Calculated properties

Crystal	Symmetry	Case	measured	Functional	Remark	Result
Cu2ZnSnS3Se	P1	-	-	vdW-DF3-opt1	doubtful: the gap is so narrow that the bands may be crossed or inverted	computed Eg 0.0 eV
In5Cl2Br3	C2/m	-	-	PBEsol	-	modulus of rigidity (Hill average) 5.52 GPa; Hill Young's modulus EH 15.22 GPa; highest phonon frequency at q = 0 for the cell used in the calculation 123.4 cm^-1; ν_VRH 0.380; longitudinal wave speed cL in a polycrystal 2.517 km s⁻¹; polycrystalline shear wave velocity 1.109 km s⁻¹
K2InBr5	C2	-	-	PBEsol	-	bulk modulus K 8 GPa
AgAl3P2Te2	P-4m2	-	-	PBEsol	without LO-TO splitting	maximum zone-center phonon frequency (no LO-TO splitting) 413 cm^-1
Si13C	I-4m2	-	-	PBEsol	-	bulk modulus K 101 GPa
Ca2CdSi	Fm-3m	-	-	PBEsol	-	lowest zone-centre optic mode frequency (negative when imaginary) 108.7 cm^-1; electron-phonon coupling parameter 0.289; 300 K electron mean free path 12.84 nm
delta-hafnium nitride	-	+2% (111) biaxial strain, out-of-plane dimension fixed	unstrained HfN (Fm-3m): resistivity 33 μΩ cm (295 K, handbook value); unstrained HfN (cubic, Fm-3m): resistivity 33 μΩ cm (298 K)	r2SCAN	-	basal-plane resistivity due to electron-phonon scattering at room temperature 19.51 uOhm cm; phonon-limited electrical resistivity ρc at room temperature 19.95 uOhm cm; electron-phonon coupling parameter 1.094; 300 K electron mean free path 3.568 nm
cubic titanium disulfide	Fd-3m	-	-	PET-MAD-S 1.6+D3(BJ) (machine-learned potential)	without LO-TO splitting	maximum zone-center phonon frequency (no LO-TO splitting) 395 cm^-1
Cs2BaCa2Se4	C2/m	-	-	PET-OMAD-S (machine-learned potential)	-	bulk modulus K 15 GPa
B4PAs2Sb	R3m	-	-	r2SCAN	-	computed Eg 0.7 eV
Zr2CrAu	Fm-3m	lattice fixed to that of Zr2MoAu	-	r2SCAN	-	nearest-neighbor distance averaged over all atoms 2.915 angstrom; average distance from the Cr site to its 8 nearest neighbors 2.915 angstrom
pyrochlore Lu2V2O7	Fd-3m	at 12 GPa	Lu2V2O7 (Fd-3m) at ambient pressure: ordered moment 0.97 μB (powder, for V, 5 K, SQUID saturation moment per V)	r2SCAN	-	average DOS within approximately ±0.4 eV of the Fermi level 0.220 states/eV per atom; spin polarization P close to the Fermi level 99.96 %; max. atomic spin moment ms 0.870 μ_B
ordered MgTe0.25Se0.75	Pm-3m	-	-	r2SCAN	-	ρ 4.364 g/cc; nearest-neighbor distance averaged over all atoms 2.800 angstrom; cell length a 5.601 angstrom; avg. distance from Se to its 6 NNs 2.800 angstrom; avg. distance from Te to its 6 NNs 2.800 angstrom
HgSe	P3221	-1.5% uniaxial strain along [1-100]	unstrained HgSe (F-43m): band gap 0.0 eV (zero-gap material)	SCAN0	-	computed Eg 2.9 eV
SrMgPd2	R-3m	-	-	HISS	-	lowest zone-centre optic mode frequency (negative when imaginary) 81.15 cm^-1
Ga2Al2PSb3	R3m	-	-	r2SCAN	without LO-TO splitting	maximum zone-center phonon frequency (no LO-TO splitting) 423 cm^-1
InGaAl2Sb4	P-4m2	-	-	PBEsol	-	lowest zone-centre optic mode frequency (negative when imaginary) 38.28 cm^-1; κl,avg (300 K) 14.89 W m-1 K-1; 300 K lattice thermal conductivity (LTC) transverse to the c axis 16.02 W m-1 K-1; c-axis lattice thermal conductivity at room temperature 12.62 W m-1 K-1; average lattice thermal conductivity of the isotopically pure crystal at room temperature 15.02 W m-1 K-1
TiCuSiP	P4/nmm	-	-	HISS+SOC	-	computed Eg 0.0 eV
NiCu5	P2/m	-	-	EAM (force field)	-	lowest zone-centre optic mode frequency (negative when imaginary) 94.63 cm^-1
TaIrPtZn	I-4m2	-	-	PBEsol	without LO-TO splitting	maximum zone-center phonon frequency (no LO-TO splitting) 201 cm^-1
SrZn2Ga3	P6/mmm	-	-	PBEsol	-	ρλ perpendicular to the c-axis 10.20 10⁻¹⁶ Ω m²; ρλ product along [001] 10.12 10⁻¹⁶ Ω m²; ν_VRH 0.313; longitudinal wave speed cL in a polycrystal 3.856 km s⁻¹; polycrystalline shear wave velocity 2.011 km s⁻¹; ΘD (elastic) 250.2 K
Ag2ZnSiS3Se	Cm	-	-	PBEsol	-	ΘD (elastic) 256.4 K
InAl3Ga3P4Sb3	Cm	(001)-plane biaxial strain: +3%	-	SevenNet-0+D3(BJ) (machine-learned potential)	-	E_strain 10.96 meV atom⁻¹; avg. in-plane stress (+ = tension) 2.381 GPa
Ga3B2NP4	R3m	-	-	HSE06	-	computed direct band gap 0.385 eV; hole conductivity effective mass (directional harmonic mean) 0.302 mₑ
HfTiMoZn	F-43m	-	-	MS1	-	average DOS within approximately ±0.2 eV of the Fermi level 0.892 states/eV per atom; Fermi-surface average of vF 3.250 10⁵ m/s
magnesium metastannate	C2/m	-	-	r2SCAN	-	atomic volume 12 A^3/atom
Rb2AuBr3Cl	Amm2	-	-	PBEsol	-	average DOS within approximately ±0.4 eV of the Fermi level 0.314 states/eV per atom
Ba2CdSe2F2	P-4m2	-	-	PBEsol	without LO-TO splitting	maximum zone-center phonon frequency (no LO-TO splitting) 279 cm^-1
Ga4AlN4As	I-4m2	pressurized to 5 GPa	-	PBEsol	-	atomic volume 13 A^3/atom
TaNbW10	P-1	-	-	rMS-RPBEl	doubtful: it includes the strain energy of another functional's geometry	E_f -0.1 eV/atom
RbNaBe2P2	P4mm	-	-	r2SCAN	-	atomic volume 20 A^3/atom
ordered Ba0.5Sr0.5O2	Cmmm	(100)-plane biaxial strain: -0.5%	-	PBEsol	-	E_strain 0.554 meV atom⁻¹; avg. in-plane stress (+ = tension) -0.875 GPa